compound & symmetry & method & result & experiment \\
\hline
Zr3Co2Cu3 & P-62m & DFT (r2SCAN) & lattice constant a 6.661 Å; c-axis lattice parameter 3.248 Å; density ρ 7.746 g/cm^3; ⟨d$_{NN}$⟩ 2.585 Å; distance from cobalt to the closest atom in its first coordination shell 2.585 Å; longest center-to-vertex distance in the Co coordination polyhedron 2.660 Å & - \\
C$_6$H$_4$Br$_2$S & P2$_1$/c & HSE06+D3 & lattice constant a 9.714 Å; cell length b 7.396 Å; c-axis lattice parameter 11.57 Å; density ρ 2.279 g/cm^3; ⟨d$_{NN}$⟩ 1.294 Å; lattice parameter β (conventional cell) 110.1 ° & a = 9.684, b = 7.238, c = 11.484 Å (single crystal, 173 K, single-crystal X-ray diffraction, on the paper's own axes) \\